Simulation summary

[PET-OMat-S (machine-learned potential)] PdFeHfSi2 (I-4m2): volume = 14.6 Å³/atom
[vdW-DF-C09] NiSi2 (Fm-3m): N(E_F) = 0.295 states/eV per atom, ⟨v_F⟩ = 6.917 10⁵ m/s
[PBEsol] Mo2W2ScHf (Imm2): volume = 17.7 Å³/atom
[r2SCAN] Ga4N (Pm-3m): volume = 15.8 Å³/atom
[rev-vdW-DF2] CuSn3O4 (P4mm), +4.5% biaxial strain in the (100) plane: volume = 17.7 Å³/atom
[HSE06@PBE] 3R-MoS2 (R3m), -3% biaxial strain in (0001), no Poisson relaxation: calculated E_g^dir = 2.691 eV
[PW91] TiTaAl4 (Amm2), -3% uniaxial strain along [010]: calculated E_gap = 0.00 eV
[PBE+D3(BJ)] ZnSe (P6_3/mmc): volume = 18.6 Å³/atom [experiment: ZnSe (F-43m): volume = 22.76 Å³/atom (diffraction)]
[PBE+U] In4Au2Eu5 (Pbam): largest on-site spin moment = 6.760 μ_B
[PBEsol] CdS (P6_3mc) (remark: doubtful): mean electronic dielectric constant ε_∞ = 6.376, mean long-wavelength refractive index = 2.525 [experiment: CdS (phase not stated): refractive index = 2.5 (average); CdS (wurtzite, P63mc): electronic permittivity = 5.4]
[PBE] H2PbAlO2F3 (P-1), +2.4% biaxial strain in the (001) plane: a = 5.169 Å, unit-cell edge length b = 6.629 Å, c-axis lattice parameter = 6.854 Å, density = 5.026 g/cm3, ⟨d_NN⟩ = 1.513 Å, d_min(O–first shell) = 0.980 Å [experiment: H2PbAlO2F3 (P-1): a = 6.27, b = 6.821, c = 5.057 Å (X-ray diffraction, on the paper's own axes); unstrained H2PbAlO2F3 (artroeite, P-1): density = 5.47 g/cm³ (single crystal, X-ray cell)]
[vdW-DF-cx] In3SbTe6 (R3m): ΔE_f = -0.24 eV/atom
[Tersoff (force field)] SiGe (P63mc), -1.5% biaxial strain in the (11-20) plane (remark: without LO-TO splitting): top zone-centre optical mode = 524 1/cm [experiment: Si0.5Ge0.5 (diamond-type random alloy, Fd-3m): highest zone-centre phonon = 490 cm⁻¹ (film, 300 K, Raman scattering)]
[PBE+U] Rh4Eu3Si16 (I4/mmm): volume = 18.0 Å³/atom
[r2SCAN] In5P2As3 (Imm2), (010) biaxial strain, ε = +0.75%: a = 4.295 Å, unit-cell edge length b = 21.21 Å, c-axis lattice parameter = 6.065 Å, density = 5.173 g/cm3, ⟨d_NN⟩ = 2.598 Å, d_min(In–first shell) = 2.568 Å
[PBE0@PBE] SnCdO3 (R32), +3% biaxial strain in (11-20), no Poisson relaxation: calculated E_gap = 2.31 eV [experiment: unstrained SnCdO3 (perovskite): band gap = 3.0 eV]